Ag8 Sn1 (I4/mmm, #139) by PET-OMAD-S (machine-learned potential) => shear modulus (Hill average) 32.14 GPa, Young's modulus (Hill average) 87.50 GPa, elastic constant C11 153.6 GPa, elastic constant C12 68.33 GPa, elastic constant C13 90.45 GPa, elastic constant C33 139.9 GPa
Co2 Ru1 Si3 Ti3 (Amm2, #38) by LDA (remark: doubtful: it includes the strain energy of another functional's geometry) => formation energy -0.86 eV per atom
Rh8Ni (I4/mmm), (110) surface, 16.9 Å film by HSE06 (remark: doubtful: it includes the strain energy of another functional's geometry) => surface energy 2.57 J/m²
In4 La1 Ru1, (001)-oriented film, with a thickness of about 15 Å, orientation given in the ordered crystal's own axes by MS-PBEl (remark: doubtful: the average over energy may be far from the value at the Fermi level itself, and can even change the other way) => density of states within about 0.2 eV of the Fermi level 0.484 states/eV per atom
C1 N1 V1 Zr1 (R-3m, #166), (11-20) face, 4.6 Å slab by PBEsol => work function 3.58 eV
Ba1 Mg2 Si2 Sr1 (P4mm, #99) by PBEsol => density of states within about 0.4 eV of the Fermi level 0.168 states/eV per atom
In4AlAs3Sb2 (R3m), (11-20) surface, 6.5 Å film by r2SCAN => ionization potential 5.10 eV
C3 La2 Mo1 W1 (Cm, #8), (0 1 0) face, 8.5 Å slab by HISS => computed band gap 0.00 eV
Ag3 Pt1 (Pm-3m, #221), Zn replacing Ag, 1-in-24 replacement by vdW-DF-cx (remark: doubtful: it includes the strain energy of another functional's geometry) => substitution energy -0.91 eV
KLiTlSb (R3m) by r2SCAN => computed smallest direct gap 1.205 eV
Mo1 Ta2 V3 (R-3m, #166), neutral interstitial N atom, 24 atoms per supercell by r2SCAN+D3(BJ) => density of states within about 0.4 eV of the Fermi level 0.536 states/eV per atom
Ag2 O7 Te2 (Imma, #74), vanadium replacing Te (site 2 of 2), 1-in-8 replacement by PET-OMAD-S (machine-learned potential) => substitution energy -5.36 eV
Cu2 In1 Lu2 (P4/mbm, #127), (1 0 0) face, 3.6 Å slab by BEEF-vdW (remark: doubtful: it includes the strain energy of another functional's geometry) => surface energy 1.24 J/m²
AuSnBi (P3m1), (11-20) surface, 10.5 Å film by HSE06 => density of states within about 0.2 eV of the Fermi level 0.326 states/eV per atom
MoGeSi (P4/nmm) by PET-OMat-S (machine-learned potential) => formation energy -0.29 eV per atom
SrTiO3 (P21/m), (010) surface, 7.7 Å film by SCAN => electron affinity 1.22 eV [lab value: SrTiO3 (perovskite, Pm-3m): electron affinity = 4.1 eV (single crystal)]
Ti5Cu3 (P4/mmm), neutral Cu vacancy (site 1 of 2), 32-atom cell by r2SCAN => mean outward shift of the defect site's first shell of neighbours -0.032 Å, largest shift of a host atom 0.077 Å
Al2 Cu1 Ir1 (Cmme, #67), Ge replacing Al (14-fold site), 1-in-24 replacement by r2SCAN+SOC => density of states within about 0.4 eV of the Fermi level 0.149 states/eV per atom
O7 Y2 Zr2 (C2/m, #12) by PBEsol => density 4.430 g/cm³, mean distance to the nearest neighbour 2.021 Å, lattice constant a 6.909 Å, lattice constant b 9.382 Å, lattice constant c 5.541 Å, β of the conventional cell 99.69 °
WPd2Au2 (Cm) by MACE-MPA-0 (machine-learned potential) => formation energy 0.11 eV per atom
Al1 Cl5 Y4 (P-1, #2), neutral Cl vacancy (site 3 of 3), 30-atom cell, μi = μi(pure element) by PET-MAD-S 1.6 (machine-learned potential) => formation energy 4.69 eV
Ga1 Nb4 Sb2 (I4/mcm, #140), (1 0 1) face, 11.2 Å slab by r2SCAN => density of states within about 0.2 eV of the Fermi level 0.614 states/eV per atom
Ga8P2As3Sb3 (P3m1), neutral Ga vacancy (site 7 of 8), 48-atom cell by r2SCAN => mean outward shift of the defect site's first shell of neighbours 0.015 Å, largest shift of a host atom 0.164 Å
Cu3AgAl4O8 (R-3m) by LDA => hole mass (harmonic mean over directions) 1.081 m_e